Calculated properties

DFT-LDA predicts that Zn3S2Se [P3m1] has a computed band gap of 1.4 eV.

PBEsol0 predicts that La$_2$GeI$_2$ [C2/m] has a computed band gap of 1.3 eV.

WC predicts that a nanosheet of TaSe$_2$ (tantalum(IV) selenide) [P6$_3$/mmc] (3 layers) has a computed band gap of 0.0 eV. In experiments on bulk TaSe2 (P63/mmc), the band gap is 0 eV (a metal, no gap).

HSE06@PBE gives the (11$\bar{2}$0) surface plane of wurtzite indium monophosphide [P6$_3$mc] (8.3 Å film) a computed band gap of 2.1 eV. As measured, InP (P63mc) has a band gap of 1.42 eV (nanostructure, 300 K, photoluminescence).

PBE0@PBE gives the (11-20) surface of wurtzite AlP [P63mc] (9.7 Å film) a computed band gap of 3.3 eV. In the lab, bulk AlP (F-43m) shows a band gap of 2.45 eV (300 K, indirect absorption edge).

GGA-PBEsol gives Fe2Te3S [Pm] a computed band gap of 0.0 eV.

GGA-PBE gives the Pt-Pd-Au compound Pt$_{12}$PdAu$_2$ [C2/m] a computed band gap of 0.0 eV.

PBE0 predicts that the hafnium titanium oxide HfTi$_3$O$_8$ [C2/m] has a computed band gap of 4.2 eV.

r2SCAN0 gives Ce$_2$SnSiO$_8$ [I$\bar{4}$m2] a computed band gap of 3.9 eV.

PW91 gives HfSeTe [P3m1] a computed band gap of 0.0 eV.

GGA-PBEsol gives the (10$\bar{1}$0) surface plane of Ru-Cu compound RuCu [R$\bar{3}$m] (6.0 Å film) a computed band gap of 0.0 eV.

PBE+D3 predicts that Cu$_2$SeBr [R3m] has a computed band gap of 0.0 eV.

HSE06 hybrid DFT predicts that a sheet of Sb2Te3 [R-3m] (3 layers) has a computed band gap of 0.4 eV. Experiment gives bulk Sb2Te3 (tetradymite, R-3m) a band gap of 0.3 eV (298 K).

PBE0@PBE predicts that a sheet of HfSSe [P3m1] (4 layers) has a computed band gap of 2.0 eV.

PBE+D3 gives the indium aluminum arsenide InAl$_3$As$_4$ [Amm2] a computed band gap of 1.2 eV.

HSE06@PBE predicts that a nanosheet of tantalum molybdenum oxide Ta$_2$Mo$_2$O$_{11}$ [R$\bar{3}$m] (1 layer) has a computed band gap of 4.5 eV.

GGA-PBE predicts that the (0001) surface of WRh3 [P63/mmc] (10.8 Å film) has a computed band gap of 0.0 eV.

DFT-LDA gives a nanosheet of H$_4$CdZnO$_4$ [P2/m] (1 layer) a computed band gap of 2.2 eV.

r2SCAN meta-GGA gives SnSi$_3$C$_4$ [P$\bar{4}$3m] a computed band gap of 2.0 eV.

revTPSS gives rock-salt tantalum(IV) carbide [Fm$\bar{3}$m] a computed band gap of 0.0 eV.

r2SCAN meta-GGA predicts that a thin (11$\bar{2}$0)-oriented layer of GeTe (germanium(II) telluride) (about 13 Å thick, with Cd for the outermost Ge) has a computed band gap of 0.6 eV.

r2SCAN meta-GGA gives the (001) surface plane of Ni-Fe compound NiFe [C2/m] (8.5 Å film) a computed band gap of 0.0 eV.

GGA-PBEsol gives the (11$\bar{2}$0) surface plane of sodium chromium selenide NaCrSe$_2$ [R$\bar{3}$m] (5.6 Å film) a computed band gap of 0.0 eV.

PBE0@PBE gives the (001) surface plane of rock-salt thallium monobromide [Fm$\bar{3}$m] (6.8 Å film) a computed band gap of 4.6 eV. In experiments on bulk TlBr (Pm-3m), the band gap is 2.68 eV.